Computed values

Crystal, Space group, System, experiment, Method, Remark, Average volume per atom [A^3/atom]
monoclinic C20H8N2S4, "P21, #4", pressurized to 6 GPa, "C20H8N2S4 (P21) at ambient pressure: volume = 12.16 Å³/atom (298 K, diffraction)", HSE06+D3(BJ), -, 9.5
tetragonal NbNa3O8, "I-42m, #121", -, -, HSE06, -, 12.7
tetragonal Fe2Sr3O4F2, "I4/mmm, #139", -, -, PET-OMat-S (machine-learned potential), -, 15.0
MgCd2Hg2Se5, C2, -, -, HSE06, -, 28.6
AlB4N5, I-4m2, -, -, GFN1-xTB (tight binding), -, 6.9
trigonal ordered Mg0.2Hg0.8S, "P3m1, #156", uniaxial strain ε = -3% along [1-100], -, PBEsol, -, 24.7
La4PdO7, C2/m, -, volume = 15.51 Å³/atom (diffraction), PET-OMAD-S (machine-learned potential), -, 15.3
monoclinic V2CaO6, "C2/m, #12", under biaxial strain of -1.2% in the (001) plane, -, HSE06, -, 14.9
orthorhombic Al3NiLuLa2Ge2, "Amm2, #38", uniaxial strain ε = +3% along [010], -, PBEsol, -, 20.5
rhombohedral Pt7Ag, "R-3m, #166", pressurized to 2.5 GPa, -, PBEsol, -, 15.0
triclinic C8H6N2O2Te4, "P-1, #2", pressurized to 4 GPa, -, rVV10, doubtful: the cell isn't fully relaxed, 12.3
Ru2FeAl, Fm-3m, -0.8% biaxial strain in the (110) plane, -, r²SCAN, not the ground state, 12.9
monoclinic C22H18N4O6S2, "P21/c, #14", uniaxial strain ε = +1% along [100], "unstrained C22H18N4O6S2 (P21/c): volume = 9.99 Å³/atom (123 K, diffraction)", HSE06+D3, -, 10.0
BaCaAg4Ge2S8, P222, -, -, PET-OMAD-S (machine-learned potential), -, 21.8
Cd2Hg2S3Se, Pm, -0.75% biaxial strain in the (010) plane, -, PBEsol, -, 25.7
monoclinic MnIr4, "C2/m, #12", -, -, PBEsol, -, 13.6
monoclinic ordered Zn0.2Cd0.2Hg0.6S0.4Te0.6, "Pm, #6", under biaxial strain of +0.5% in the (001) plane, -, PBEsol, -, 29.4
rhombohedral ordered In0.5Ga0.5As0.25Sb0.75, "R-3m, #166", uniaxial strain ε = -2.25% along [0001], -, r²SCAN, -, 24.5
rhombohedral Hg2CdS2Se, "R3m, #160", -, -, PET-OMAD-S (machine-learned potential), -, 26.2
cubic MoCl3, "Pm-3m, #221", pressurized to 1.5 GPa, MoCl3 (C2/c) at ambient pressure: volume = 22.32 Å³/atom (diffraction), PET-OMAD-S (machine-learned potential), -, 25.7
cubic ordered Zr0.5Ti0.5Co, "Fm-3m, #225", under biaxial strain of -0.8% in the (111) plane, -, PET-OMat-S (machine-learned potential), -, 14.7
In3Al2N4As, Imm2, +0.8% biaxial strain in the (001) plane, -, r²SCAN, -, 15.5
rhombohedral In2ScTe4, "R-3m, #166", -, -, r²SCAN+D3(BJ), -, 34.0
W3MoSi2, Fmm2, -2% uniaxial strain along [100], -, BEEF-vdW, -, 14.5
rhombohedral Au4W, "R-3m, #166", -, -, OFR2, -, 16.8
tetragonal CdPb4Se2Te3, "I4mm, #107", -, -, PBEsol, -, 30.2
ZnAg2SnS4, I222, -, -, PBEsol, -, 21.5
Mg2PdAl, P4/mmm, -1.2% uniaxial strain along [100], -, MACE-MPA-0 (machine-learned potential), -, 17.3
BaAuAgGe2, I-4m2, -, -, r²SCAN, -, 22.8
rhombohedral MnTeS2, "R-3m, #166", under biaxial strain of -1% in the (0001) plane, -, CHGNet 0.3.0 (machine-learned potential), -, 19.2
rhombohedral Al3Pd4Hf, "R-3m, #166", under biaxial strain of -2% in the (0001) plane, -, PET-OMAD-S (machine-learned potential), -, 14.9
triclinic C8H20Cu2I2N4S4, "P-1, #2", pressurized to 0.5 GPa, "C8H20Cu2I2N4S4 (P-1) at ambient pressure: volume = 12.75 Å³/atom (296 K, diffraction)", MACE-MPA-0+D3(BJ) (machine-learned potential), -, 12.3